Computed values

| Compound | Space group | System | Theory | Remark | Result | expt. |
|---|---|---|---|---|---|---|
| B3P2N | Cmc21 | - | PBE | - | mean atomic volume 10 Å3/atom | - |
| IrRu | No. 123 | (110) facet, 9.5 Å thick film | PBE | - | WF 5.3 eV | - |
| GaAs | - | (10-10) film, about 10 Å thick, with Sb for the outermost As | LDA | - | ionization potential (IP) 4.3 eV | - |
| ordered AlP0.25As0.75 | No. 25 | neutral Al on the P site, biaxially strained by -2.4% in the (001) plane, cell of 32 atoms | PBEsol | doubtful | net magnetic moment of the simulation cell (spin only) 0.204 Bohr magnetons; largest atomic spin magnetic moment 0.019 Bohr magnetons | - |
| Zn2MgO3 | No. 156 | (11-20) facet, 4.9 Å thick film | PBE | - | theoretical minimum direct energy gap 1.959 eV | Zn2MgO3 (alloy, P63mc): band gap 3.99 eV (film, optical transmission) |
| Cu2CoTi | No. 47 | (110) facet, 6.5 Å thick film | PBE | - | spin polarization near the Fermi level -19.67 % | - |
| GeSb2STe3 | No. 160 | isolated sheet, 2L | LDA | doubtful: so small a gap may close between the k-points | theoretical E_gap 0.1 eV | - |
| SnAgAu2 | No. 63 | (001) facet, 7.4 Å thick film | PET-MAD-S 1.6 (machine-learned potential) | - | surface formation energy 0.6 J m⁻² | - |
| 6H-zinc monosulfide | - | - | revPBE+D3 | - | theoretical widest DOS gap near the Fermi level EF 2.666 eV; theoretical energy separation between the highest filled and lowest empty states 2.666 eV | band gap 3.84 eV (6H) |
| 2H-tungsten(IV) telluride | - | isolated sheet, 3L | rev-vdW-DF2 | - | electron affinity (EA) 3.9 eV | - |
| Au4Th3 | No. 148 | neutral Au-site vacancy (site 3 of 3), 28-atom host supercell, Au-rich regime | PBEsol | - | energy of formation 2.1 eV | - |
| Pd6Ge2Si | P-6 | Ga substituting for Ge (3-fold site), 25% Ga | PBEsol | - | density of electronic states g(E) within roughly 0.4 eV on either side of the Fermi level 0.270 states/eV per atom | - |